Q: What does DFT-HSE06 give for a sheet of WMoS2Te2 (space group Pm) (3 layers) (remark: doubtful)?
A: The calculated lowest direct bandgap is 0.437 eV.

Task: estimate the DFT-HSE06 result for a (001)-oriented surface of monoclinic yttrium(III) oxide (space group C2/m, #12) (14.0 Å thick layer).
Answer: calculated lowest direct bandgap 1.911 eV
Measurements on bulk Y2O3 (Ia-3) find an optical gap of 5.61 eV (polycrystal, Tauc analysis of the UV absorption edge).

Q: What does DFT-PBEsol give for a (001)-oriented surface of monoclinic Pb$_{2}$SO$_{4}$F$_{2}$ (space group C2/c, #15) (16.4 Å thick layer)?
A: The calculated lowest direct bandgap is 3.700 eV.

Q: What does DFT-HSE06 give for a (010)-oriented surface of orthorhombic Sn$_{3}$GeO$_{8}$ (space group Immm, #71) (9.9 Å thick layer)?
A: The calculated lowest direct bandgap is 2.068 eV.

Task: estimate the HSEsol result for rhombohedral Bi$_{2}$CuCs$_{5}$ (space group R$\bar{3}$m, #166).
Answer: calculated lowest direct bandgap 1.270 eV

Q: What does HISS+SOC give for the (100) surface of Pb3Sn2S4Se (space group I4mm) (4.2 Å film)?
A: The calculated lowest direct bandgap is 2.157 eV.

Q: What does HSE12 give for tetragonal Zn$_{3}$Mg$_{2}$S$_{4}$Se (space group I$\bar{4}$m2, #119)?
A: The calculated lowest direct bandgap is 3.837 eV.

Task: estimate the HSE12 result for a (11$\bar{2}$0)-oriented surface of rhombohedral Hg$_{3}$CdSe$_{2}$Te$_{2}$ (space group R3m, #160) (11.2 Å thick layer).
Answer: calculated lowest direct bandgap 1.395 eV

Q: What does r²SCAN+rVV10 give for tetragonal SnCs$_{2}$Br$_{4}$I$_{2}$ (space group I4/mmm, #139)?
A: The calculated lowest direct bandgap is 0.953 eV.
As measured, SnCs2Br4I2 (alloy, Fm-3m) has a band gap of 1.63 eV (film, from diffuse reflectance spectra).

Task: estimate the HSEsol result for a (010)-oriented surface of monoclinic AuCsClF$_{2}$ (space group C2/m, #12) (9.8 Å thick layer).
Answer: calculated lowest direct bandgap 2.430 eV

Q: What does DFT-HSE06 give for a (100)-oriented surface of tetragonal GaAg$_{2}$BS$_{4}$ (space group I$\bar{4}$, #82) (5.5 Å thick layer)?
A: The calculated lowest direct bandgap is 2.687 eV.

Task: estimate the HSE06+D3 result for monoclinic Sn$_{2}$TeSe$_{6}$ (space group C2/m, #12).
Answer: calculated lowest direct bandgap 1.508 eV

Task: estimate the DFT-HSE06 result for the (110) surface of Cu2HgSiS2Se2 (space group Fmm2) (8.3 Å film).
Answer: calculated lowest direct bandgap 0.676 eV

Task: estimate the r²SCAN+SOC result for rhombohedral potassium tantalum oxide (space group R$\bar{3}$, #148).
Answer: calculated lowest direct bandgap 5.186 eV
In experiments on KTaO3 (Pm-3m), the smallest direct gap is 4.35 eV (single crystal, spectroscopic ellipsometry).

Task: estimate the DFT-HSE06 result for a (001) film of Sr2SbBr (about 10 Å thick ({100} on the underlying cubic axes)).
Answer: calculated lowest direct bandgap 1.625 eV

Q: What does HSEsol+SOC give for cubic elpasolite InKCs$_{2}$Cl$_{6}$?
A: The calculated lowest direct bandgap is 4.909 eV.